Computed values

HgP2 in C2/m
functional: r2SCAN
remark: without LO-TO splitting
top zone-centre optical mode: 517 cm^-1

tetragonal PbTiO3 in P4mm, -1% biaxial strain in the (110) plane
functional: PBEsol
E_strained − E_unstrained: 1.550 meV per atom
average of the two in-plane principal stresses (tension taken as positive): -1.984 GPa

Ag2Ga2STe3 in C2
functional: WC
harmonic mean of the directional hole effective masses: 0.154 m_e

CaCu4P2 in R-3m
functional: r²SCAN+D3(BJ)-ATM
calculated E_gap: 0.00 eV

SrCaAuSb in F-43m
functional: r2SCAN
frequency of the lowest Γ-point optical mode (negative values denote imaginary frequencies): 44.87 cm^-1

Bi2Se3 in R-3c
functional: PBEsol
remark: without LO-TO splitting
top zone-centre optical mode: 171 cm^-1
measured: Bi2Se3 (R-3m): highest zone-centre phonon = 172.5 cm⁻¹ (Raman)

Ti8CO in Fm-3m
functional: LDA+U
average volume per atom: 14.9 Å³/atom

CaMg3Te4 in Pm-3m
functional: PBEsol
remark: doubtful: the gap is so narrow that the bands may be inverted
CBM effective mass: 0.21 m_e

SrMg2N2 in P-3m1, under uniaxial strain of -0.75% in the [1-100] direction
functional: GLLB-SC
calculated minimum direct energy gap: 3.889 eV

β-magnesium silver antimonide, (100) in-plane biaxial strain of +0.75%
functional: SCAN+rVV10
average volume per atom: 21.9 Å³/atom
measured: unstrained MgAgSb (I-4c2): volume = 22.27 Å³/atom (diffraction)

PbCdSe2 in Pmc21
functional: HSE06
calculated E_gap: 2.03 eV

AuSn2 in R-3m
functional: SOGGA
density of states within about 0.2 eV of the Fermi energy: 0.495 states/eV per atom
average v_F: 9.588 10⁵ m/s